Calculated properties

MACE-MPA-0 (machine-learned potential) predicts that an atomically thin sheet of HfSeTe (both in-plane lattice constants changed by +0.75%) (remark: without LO-TO splitting) has an ω_max(Γ) of 193 cm-1.
GFN1-xTB (tight binding) gives B2NP (Pmm2) an electron effective mass m* of 0.55 m_0.
LDA gives Sc2GaAlO6 (R3) a calculated band gap of 4.73 eV.
vdW-DF2 predicts that Zn3As2O8 (C2/c) (same cell size and shape as Zn3P2O8) (remark: doubtful) has a directional harmonic mean hole mass ⟨1/mh*⟩⁻¹ of 9.181 m_0.
GGA-PBE gives rock-salt NaF (Fm-3m) (+1% biaxial strain in the (111) plane) a lowest q = 0 optical phonon frequency ν_opt (minus sign if imaginary) of 219.9 cm-1, an ε∞ (isotropic average) of 1.849, a mean long-wavelength refractive index of 1.360 and an extraordinary minus ordinary refractive index of 0.000. As measured, unstrained NaF (Fm-3m) has a refractive index of 1.3 (mean index, rounded). As measured, unstrained NaF (NaCl structure, Fm-3m) has an electronic permittivity of 1.74 (square of refractive index).
GGA-PBE predicts that AuLi5Cl6 (R3) (+2.4% uniaxial strain along [0001]) has a lattice parameter a of 6.778 Å, a cell parameter along the c axis of 19.92 Å, a crystallographic density Dx of 2.794 g/cm³, a mean nearest-neighbour distance of 2.395 Å, a smallest first-neighbour distance of chlorine of 2.384 Å and a maximum first-shell Cl–neighbour separation r_max of 2.653 Å.
PET-OMat-S (machine-learned potential) predicts that W3Ge2Si4 (Cm) has a V/N of 14.2 A^3/atom.
LDA predicts that HfCrTaN3 (P3m1) (on the lattice of HfTiTaN3) has a magnetic moment of 0.34 μB per atom.
GGA-PBE predicts that zinc-blende SnC (F-43m) has a calculated minimum direct energy gap of 0.641 eV.
mBJ gives HgAgSbS3 (Cc) (same cell size and shape as AgHgAsS3) an electron effective mass m* of 0.65 m_0.
SCAN gives Ga2PSb (R-3m) (remark: doubtful: it includes the strain energy of another functional's geometry) a formation energy of 0.03 eV atom⁻¹.
LDA predicts that cubic lanthanum aluminate (Pm-3m) (-4.5% [111] uniaxial strain) has a lowest q = 0 optical phonon frequency ν_opt (minus sign if imaginary) of 157.8 cm-1.
PET-OMat-S (machine-learned potential) predicts that GaScN2 (P4/mmm) has an elastic stiffness c44 of 141.3 GPa.
rev-vdW-DF2 gives Cu3Au-type Rh3Hf (-3.6% (001) biaxial strain) (remark: without LO-TO splitting) an ω_max(Γ) of 230 cm-1.
GGA-PBEsol gives Mo3Ni (Pm-3m) (remark: doubtful) an arithmetic mean of the Voigt and Reuss shear moduli of 86.12 GPa, a VRH-averaged elastic modulus E of 232.9 GPa, an elastic stiffness c11 of 313.4 GPa, an elastic stiffness c12 of 237.5 GPa, a ν (Hill average) of 0.352 and a polycrystalline longitudinal sound velocity of 6.074 km/s.
CHGNet 0.3.0 (machine-learned potential) predicts that InCr2LiF8 (I422) (-2.4% (001) biaxial strain) has a strain energy Es of 5.509 meV/atom and a mean in-plane stress (negative in compression) of -2.936 GPa.
GGA-PBE gives NiMo2 (I4/mmm) a formation energy of 0.21 eV atom⁻¹.
GGA-PBE predicts that α-titanium has an elastic stiffness c13 of 75.23 GPa, an elastic stiffness c33 of 189.5 GPa, an elastic stiffness c44 of 43.47 GPa, a ν (Hill average) of 0.320, a polycrystalline longitudinal sound velocity of 6.129 km/s and a transverse acoustic velocity vT in polycrystalline form of 3.154 km/s. Measurements on Ti (P63/mmc) find a C13 of 69 GPa (hcp alpha, single crystal, ultrasonic), a C33 of 181 GPa (α (hcp), single crystal, 298 K), a C44 of 47 GPa (hcp alpha, single crystal, ultrasonic), a Poisson's ratio of 0.31 (polycrystal, 298 K, typical value, isotropic), a longitudinal speed of sound of 6.07 km/s (polycrystal, 295 K) and a transverse speed of sound of 3092 m/s (hcp, polycrystal).
LDA (VWN) predicts that NiPtFeMn (Pmmm) has a calculated band gap of 0.00 eV.
WC predicts that HfZrTi2O8 (Pm) (+3% uniaxial strain along [010], other dimensions held) has an electron effective mass m* of 1.35 m_0.
GGA-PBE gives Al2Ga4Mn6Hf (Immm) a V/N of 13.9 A^3/atom.
WC predicts that B2 ruthenium aluminide (Pm-3m) has a density of states within about 0.2 eV of the Fermi energy of 0.784 states/eV per atom and a ⟨vF⟩ of 5.623 10⁵ m/s.
HSE06@PBE gives AlInPAs (Pmm2) (+0.75% (001) biaxial strain) a calculated minimum direct energy gap of 1.802 eV.
LDA predicts that CrCuK4S4 (I222) ((001) plane strained biaxially by +2%, remaining dimensions unchanged) has a magnetic moment of 0.30 μB per atom.
GGA-PBEsol gives MnInF4 (P-43m) (remark: not the ground state) a V/N of 17.9 A^3/atom.
GGA-PBE predicts that In2GaSb3 (Pm) (+3% uniaxial strain along [001]) has a V/N of 34.9 A^3/atom.
GGA-PBEsol predicts that BaZr3O6 (P4/mmm) has a crystallographic density Dx of 6.035 g/cm³, a mean nearest-neighbour distance of 2.200 Å, a lattice parameter a of 4.126 Å, a cell parameter along the c axis of 8.194 Å and a first-shell ⟨d⟩ at the Zr site of 2.436 Å.
GGA-PBEsol predicts that LaIn2Bi2As (P-6m2) (at 1 GPa) (remark: doubtful) has a density of states within about 0.2 eV of the Fermi energy of 0.141 states/eV per atom.
PBE+D3(BJ) predicts that MoW3Te8 (Pm) has a lattice parameter a of 6.279 Å, a lattice parameter b of 3.487 Å, a cell parameter along the c axis of 13.48 Å, a crystallographic density Dx of 9.385 g/cm³, a mean nearest-neighbour distance of 2.743 Å and a β (conventional cell) of 90.28 deg.
GGA-PBEsol gives MnCoP (P-62m) (Amm2 starting geometry) a crystallographic density Dx of 7.391 g/cm³, a mean nearest-neighbour distance of 2.245 Å, a lattice parameter a of 5.768 Å, a cell parameter along the c axis of 3.389 Å and a minimum distance from Co to any other atom of 2.183 Å.
GGA-PBEsol gives Mn3Fe3Ni4 (P4/mmm) (remark: doubtful) a V/N of 10.5 A^3/atom.
GGA-PBE gives Pt2GeSi (Pmma) ((001) plane strained biaxially by +3%, remaining dimensions unchanged) a density of states within about 0.2 eV of the Fermi energy of 0.217 states/eV per atom, a strain energy Es of 24.86 meV/atom and a mean in-plane stress (negative in compression) of 8.028 GPa.